First-principles data

| formula | symmetry | theory | volume [Å³/atom] | lab value |
|---|---|---|---|---|
| Fe4CaB4 | P42/n | r²SCAN | 11 | - |
| Sn2TeSe3 | R-3m | r²SCAN+rVV10 | 28 | - |
| Ga3Ca3Ge2SbO14 | P321 | PBEsol | 13 | - |
| Ga18GdB5N24 | P1 | r²SCAN | 11 | - |
| V2CuO5 | Pnma | r²SCAN | 12 | - |
| Dy2Ca3O6 | C2/m | r²SCAN | 15 | - |
| Ni4ZrScLa2 | Pmm2 | r²SCAN | 20 | - |
| Cu2KAsS4 | P3121 | HSE06 | 21 | - |
| CdIn2SiN4 | Pmn21 | r²SCAN | 14 | - |
| Cu3RbSe2 | P-3m1 | r²SCAN | 27 | - |
| Na2Hf3N4 | R-3m | r²SCAN | 14 | - |
| RhNi7As7Se8S | P1 | r²SCAN | 17 | - |
| ZnIn2S4 (indium zinc sulfide) | P21/m | r²SCAN+rVV10 | 23 | ZnIn2S4 (R3m): volume 22.90 Å³/atom (diffraction) |
| Ba3Na4K2O6 | P-3m1 | r²SCAN+rVV10 | 18 | - |
| AuPd3Li2H3 | P-62m | r²SCAN+rVV10 | 11 | - |
| W2Ta2O11 | C2 | r²SCAN+rVV10 | 15 | - |